DFT results

compound; space group; case; theory; calculated band gap [eV]; measured
RbCdClBr₂; P2₁/m, No. 11; (001) biaxial strain, ε∥ = +1.5%, ε⊥ = 0; HSE06; 4.21; -
gold silicide Au₄Si; Im3̄m, No. 229; -; HSE06; 0.00; -
AuCuAsO₄; I4̄, No. 82; -; PBEsol; 0.00; -
BaMgPd2Zn; I-4m2; -; HSE06; 0.00; -
LiHgBiF6; P3; +1% uniaxial strain along [0001]; HISS; 5.49; -
Cu₂InGaSe₂S₂; Fmm2, No. 42; -; mTASK; 0.92; Cu2InGaSe2S2 (alloy, I-42d): band gap = 1.56 eV (nanostructure, 295 K, optical absorption)
Mg₂TeO₅; Cmcm, No. 63; -; r2SCAN; 3.03; -
intermetallic ScPt₂Sn; P6₃/mmc, No. 194; -; LDA; 0.00; -